Computed values

Cd4OF6 (P4_2/nmc, tetragonal) | vdW-DF | computed largest energy gap near the Fermi level 2.124 eV | computed energy gap between occupied and unoccupied states 2.124 eV
ZnSnAsSb (I212121) | TPSSh (remark: doubtful) | computed largest energy gap near the Fermi level 0.318 eV | computed energy gap between occupied and unoccupied states 0.318 eV
TiSi2C3 (Cm), neutral C vacancy (site 2 of 6), 48-atom cell | r²SCAN (remark: doubtful) | computed largest energy gap near the Fermi level 0.576 eV
Y3PO3 (P-1, triclinic) | DSH | computed largest energy gap near the Fermi level 2.429 eV | computed energy gap between occupied and unoccupied states 2.429 eV
SnGeSi6 (P3m1), Al substituting for Ge, 1 in 4 | HSE06 | computed largest energy gap near the Fermi level 0.431 eV | computed energy gap between occupied and unoccupied states 0.000 eV
LiFeSiO4 (Pc), Zn substituting for Li, 1 in 4 | RS-DDH | computed largest energy gap near the Fermi level 1.834 eV | computed energy gap between occupied and unoccupied states 1.276 eV | net spin magnetisation per cell 19 μ_B | max. atomic spin moment ms 4.061 μ_B
Mg3CdZn2S6 (Cm, monoclinic) | HSE06 | computed largest energy gap near the Fermi level 3.333 eV | computed energy gap between occupied and unoccupied states 3.333 eV
CuBiMo2O8 (P1, triclinic), neutral antisite Bi on the Mo sublattice (BiMo) (5-fold site), 36-site supercell | DD-PBE0 (remark: doubtful) | computed largest energy gap near the Fermi level 1.495 eV
HoOH (F-43m, cubic) | ωB97X | computed largest energy gap near the Fermi level 8.958 eV | computed energy gap between occupied and unoccupied states 8.958 eV | max. atomic spin moment ms 3.914 μ_B
ordered In2S1.5Se1.5 (Pm, monoclinic), Sn-on-In substitution (SnIn) (site 3 of 8), 1 in every 16 substituted | HSE06+D3(BJ) (remark: doubtful: this method may have relaxed the cell to another structure than the given one) | computed largest energy gap near the Fermi level 0.641 eV
Li2LaYTe4 (P2/m, monoclinic) | PBEsol | computed largest energy gap near the Fermi level 0.819 eV | computed energy gap between occupied and unoccupied states 0.819 eV
Ba3InSe4Br (Fmmm, orthorhombic), Cl-on-Br substitution (ClBr), 1 in every 4 substituted | HSE06 | computed largest energy gap near the Fermi level 3.225 eV | computed energy gap between occupied and unoccupied states 3.225 eV
trirutile-type Li2GeF6, Pb-on-Li substitution (PbLi), 1 in every 8 substituted | r²SCAN | computed largest energy gap near the Fermi level 2.636 eV | computed energy gap between occupied and unoccupied states 1.198 eV
Rb2CaZn2Se4 (C2/m, monoclinic), neutral Zn interstitial (Zn_i), 36-site supercell | DSH | computed largest energy gap near the Fermi level 2.525 eV | computed energy gap between occupied and unoccupied states 2.525 eV
Fe3Al2Si3 (P-1), C substituting for Si (7-fold site), 8.33% C | HSE06 | computed largest energy gap near the Fermi level 1.041 eV | computed energy gap between occupied and unoccupied states 1.041 eV; vs expt.: undoped Fe3Al2Si3 (P-1): band gap 0.18 eV (polycrystal, Arrhenius plot of resistivity)
GeS2 (Pc), Te substituting for S (site 7 of 12), 1 in 24 | DD-r2SCANH | computed largest energy gap near the Fermi level 3.611 eV | computed energy gap between occupied and unoccupied states 3.611 eV; vs expt.: undoped GeS2 (phase not stated): band gap 3.4 eV
LaZnSbO (R-3m) | TASK | computed largest energy gap near the Fermi level 1.209 eV | computed energy gap between occupied and unoccupied states 1.209 eV
Cd2HgTe3 (C2), V substituting for Cd, 5.56% V | HISS (remark: doubtful) | computed largest energy gap near the Fermi level 1.628 eV | computed energy gap between occupied and unoccupied states 1.628 eV
α-CaF2, Mn-on-Ca substitution (MnCa), 1 in every 8 substituted | HSE06 | computed largest energy gap near the Fermi level 6.981 eV | computed energy gap between occupied and unoccupied states 6.981 eV | net spin magnetisation per cell 5 μ_B | max. atomic spin moment ms 4.619 μ_B; vs expt.: undoped CaF2 (Fm-3m): band gap 11.8 eV (indirect)
Zn2SnSiN4 (I-4, tetragonal) | HSE06 | computed largest energy gap near the Fermi level 2.795 eV | computed energy gap between occupied and unoccupied states 2.795 eV
CuBiHfS4 (Imma, orthorhombic) | GAM | computed largest energy gap near the Fermi level 1.020 eV | computed energy gap between occupied and unoccupied states 1.020 eV
RbCuO (I4/mmm, tetragonal), Cd-on-Cu substitution (CdCu), 1 in every 12 substituted | B1WC | computed largest energy gap near the Fermi level 0.959 eV | computed energy gap between occupied and unoccupied states 0.926 eV | net spin magnetisation per cell 0.998 μ_B | max. atomic spin moment ms 0.159 μ_B
BeCdSe2 (Pna21), Sb substituting for Se (site 1 of 2), 1 in 16 | DD-r2SCANH | computed largest energy gap near the Fermi level 1.425 eV | computed energy gap between occupied and unoccupied states 1.133 eV | net spin magnetisation per cell 1 μ_B | max. atomic spin moment ms 0.231 μ_B
Sc2I3 (C2/m, monoclinic) | r2SCANh | computed largest energy gap near the Fermi level 0.951 eV | computed energy gap between occupied and unoccupied states 0.951 eV
MgIn2Se4 (Fd-3m, cubic), neutral In vacancy (VIn), 28-site supercell | HSE06 | computed largest energy gap near the Fermi level 1.410 eV | computed energy gap between occupied and unoccupied states 0.000 eV
pyrite PtN2, Mn-on-Pt substitution (MnPt), 12.5% Mn substitution | LC-ωPBE | computed largest energy gap near the Fermi level 6.033 eV | computed energy gap between occupied and unoccupied states 6.033 eV | net spin magnetisation per cell 3 μ_B | max. atomic spin moment ms 3.082 μ_B
Ba6Ni5O15 (R32) | HSE06 | computed largest energy gap near the Fermi level 2.423 eV | computed energy gap between occupied and unoccupied states 2.423 eV | max. atomic spin moment ms 1.700 μ_B
W2Mo3S2Se8, Ta substituting for W (next to 6 Se) in a sheet, 25% Ta | HSE06 | computed largest energy gap near the Fermi level 1.817 eV | computed energy gap between occupied and unoccupied states 0.000 eV
SrV2O5 (Pmmn, orthorhombic) | vdW-DF2 | computed largest energy gap near the Fermi level 2.227 eV | computed energy gap between occupied and unoccupied states 0.701 eV
YOCl (R-3m), F substituting for O, 1 in 8 | DD-RSH-CAM | computed largest energy gap near the Fermi level 4.894 eV | computed energy gap between occupied and unoccupied states 2.697 eV | net spin magnetisation per cell 1 μ_B | max. atomic spin moment ms 0.104 μ_B
Mg2TiO4 (P4_122, tetragonal), Zr-on-Ti substitution (ZrTi), 1 in every 4 substituted | LC-ωPBE | computed largest energy gap near the Fermi level 10.74 eV | computed energy gap between occupied and unoccupied states 10.74 eV
ZnBi2MnO6 (R3), Hg substituting for Zn, 1 in 4 | HSE06 | computed largest energy gap near the Fermi level 1.948 eV | computed energy gap between occupied and unoccupied states 1.948 eV | net spin magnetisation per cell 12 μ_B | max. atomic spin moment ms 2.730 μ_B